Q: What does DFT (r2SCAN) give for cadmium(II) oxide (CdO) [I4/m] (+3.6% uniaxial strain along [100], other dimensions held) (remark: without LO-TO splitting)?
A: The highest zone-center phonon is 522 cm-1.
As measured, unstrained CdO (rocksalt, Fm-3m) has a highest zone-centre phonon of 262 cm⁻¹ (infrared measurements).

Task: estimate the PBEsol+D3 result for Cd3 Hg2 S5 [R3m] (-2% uniaxial strain along [0001]).
Answer: theoretical smallest direct gap 0.421 eV

Task: estimate the EAM (force field) result for Pd1 Pt6 Ti1 [P4/mmm].
Answer: volume 15.2 Å³/atom

Q: What does DFT (r2SCAN) give for C4 Ca3 Fe4 La1 [I4mm]?
A: The formation energy is -0.03 eV/atom.

Task: estimate the OFR2 result for Hg2 Mg2 Ni1 Rh1 [C2].
Answer: density of states within about 0.4 eV of the Fermi level 0.436 states/eV per atom

Task: estimate the HSE06+D3(BJ) result for Mo3 S1 Se4 Te1 [Cm].
Answer: theoretical smallest direct gap 1.847 eV

Q: What does r2SCAN+rVV10 give for Ba1 N4 Sn2 Sr1 [I-4] (+0.5% uniaxial strain along [110])?
A: The theoretical smallest direct gap is 1.660 eV.

Q: What does hybrid DFT (HSE06) give for Ag1 Ga1 Hg2 Te4 [I-42m]?
A: The theoretical smallest direct gap is 0.555 eV.

Q: What does DFT (PBEsol) give for N7 Sc4 Y3 [Immm]?
A: The bulk modulus is 191 GPa.

Q: What does DFT (r2SCAN) give for spinel ZnGa2O4 [Fd-3m] (at 6 GPa)?
A: The volume is 10.1 Å³/atom.

Q: What does DFT (r2SCAN) give for Nb3 Ta2 Ti1 [P4/mmm] (+1.5% uniaxial strain along [110])?
A: The lattice constant a is 3.313 Å, the lattice constant c is 9.794 Å, the density is 10.64 g/cm³, the mean distance to the nearest neighbour is 2.823 Å, the shortest distance from Nb to its first shell of neighbours is 2.814 Å and the longest distance from Nb to its first shell of neighbours is 2.892 Å.

Q: What does hybrid DFT (HSE06) give for LaPdHgGa2 [F222]?
A: The density of states within about 0.4 eV of the Fermi level is 0.485 states/eV per atom.